{"formula": "CdHg2ZnS4", "sg": "P3m1", "xc": "GGA-PBEsol", "elastic stiffness coefficient c44 [GPa]": 16.14, "ν (Hill average)": 0.366, "longitudinal wave velocity of the polycrystalline aggregate [km s⁻¹]": 3.763, "transverse sound velocity v_t of the polycrystalline aggregate [km s⁻¹]": 1.729, "elastic Debye temperature θ_D [K]": 201.9}
{"formula": "PbV2O6", "sg": "P-31m", "xc": "CHGNet 0.3.0 (machine-learned potential)", "elastic stiffness coefficient c44 [GPa]": 15.79, "ν (Hill average)": 0.418, "longitudinal wave velocity of the polycrystalline aggregate [km s⁻¹]": 4.889, "transverse sound velocity v_t of the polycrystalline aggregate [km s⁻¹]": 1.837, "elastic Debye temperature θ_D [K]": 261.3}
{"formula": "Sc4AgNi2Zn", "sg": "R-3m", "xc": "SevenNet-0 (machine-learned potential)", "elastic stiffness coefficient c44 [GPa]": 14.12, "ν (Hill average)": 0.408, "longitudinal wave velocity of the polycrystalline aggregate [km s⁻¹]": 4.250, "transverse sound velocity v_t of the polycrystalline aggregate [km s⁻¹]": 1.678, "elastic Debye temperature θ_D [K]": 217.7}
{"formula": "GdCr4C4", "sg": "I4/m", "xc": "SevenNet-0 (machine-learned potential)", "elastic stiffness coefficient c44 [GPa]": 74.72, "ν (Hill average)": 0.330, "longitudinal wave velocity of the polycrystalline aggregate [km s⁻¹]": 5.843, "transverse sound velocity v_t of the polycrystalline aggregate [km s⁻¹]": 2.945, "elastic Debye temperature θ_D [K]": 444.8}
{"formula": "Sc3Ti2N4", "sg": "R-3m", "xc": "PET-OMAD-S (machine-learned potential)", "elastic stiffness coefficient c44 [GPa]": 47.37, "ν (Hill average)": 0.283, "longitudinal wave velocity of the polycrystalline aggregate [km s⁻¹]": 7.822, "transverse sound velocity v_t of the polycrystalline aggregate [km s⁻¹]": 4.300, "elastic Debye temperature θ_D [K]": 632.2}
{"formula": "Au2PSe", "sg": "R-3m", "xc": "PET-MAD-S 1.6 (machine-learned potential)", "elastic stiffness coefficient c44 [GPa]": 41.25, "ν (Hill average)": 0.415, "longitudinal wave velocity of the polycrystalline aggregate [km s⁻¹]": 3.550, "transverse sound velocity v_t of the polycrystalline aggregate [km s⁻¹]": 1.349, "elastic Debye temperature θ_D [K]": 171.6}
{"formula": "V3CdN2", "sg": "P6_3/mmc", "xc": "SevenNet-0 (machine-learned potential)", "elastic stiffness coefficient c44 [GPa]": 13.05, "ν (Hill average)": 0.440, "longitudinal wave velocity of the polycrystalline aggregate [km s⁻¹]": 4.703, "transverse sound velocity v_t of the polycrystalline aggregate [km s⁻¹]": 1.534, "elastic Debye temperature θ_D [K]": 229.0}
{"formula": "AlB6N7", "sg": "R3", "xc": "PET-OMat-S (machine-learned potential)", "elastic stiffness coefficient c44 [GPa]": 17.46, "ν (Hill average)": 0.251}
{"formula": "Nb2Co3Ir", "sg": "R-3m", "xc": "PET-OMat-S (machine-learned potential)", "elastic stiffness coefficient c44 [GPa]": 115.0, "ν (Hill average)": 0.295, "longitudinal wave velocity of the polycrystalline aggregate [km s⁻¹]": 5.758, "transverse sound velocity v_t of the polycrystalline aggregate [km s⁻¹]": 3.104, "elastic Debye temperature θ_D [K]": 432.4}
{"formula": "TaPt2Ni", "sg": "I4/mmm", "xc": "MACE-MPA-0 (machine-learned potential)", "elastic stiffness coefficient c44 [GPa]": 131.0, "ν (Hill average)": 0.322, "longitudinal wave velocity of the polycrystalline aggregate [km s⁻¹]": 4.899, "transverse sound velocity v_t of the polycrystalline aggregate [km s⁻¹]": 2.508, "elastic Debye temperature θ_D [K]": 340.4}
{"formula": "wurtzite HgSe", "observed": "HgSe (F-43m): Poisson's ratio = 0.361 (isotropic average of measured elastic constants), Debye temperature = 151 K", "xc": "PET-OMat-S (machine-learned potential)", "elastic stiffness coefficient c44 [GPa]": 12.21, "ν (Hill average)": 0.339, "longitudinal wave velocity of the polycrystalline aggregate [km s⁻¹]": 2.769, "transverse sound velocity v_t of the polycrystalline aggregate [km s⁻¹]": 1.367, "elastic Debye temperature θ_D [K]": 145.7}
{"formula": "YNi2TaO6", "sg": "R3", "xc": "CHGNet 0.3.0 (machine-learned potential)", "elastic stiffness coefficient c44 [GPa]": 50.00, "ν (Hill average)": 0.336, "longitudinal wave velocity of the polycrystalline aggregate [km s⁻¹]": 5.254, "transverse sound velocity v_t of the polycrystalline aggregate [km s⁻¹]": 2.614, "elastic Debye temperature θ_D [K]": 383.7}